DFT results

Q: What does DFT-HSE06 give for orthorhombic strontium pyroantimonate [Imma]?
A: The calculated bandgap is 3.41 eV.
As measured, Sr2Sb2O7 (Imma) has a band gap of 3.86 eV.

Task: estimate the DFT-HSE06 result for YRuO3 [Pnma].
Answer: calculated bandgap 1.77 eV
When it is measured, the band gap is 0.07 eV (temperature dependence of resistivity).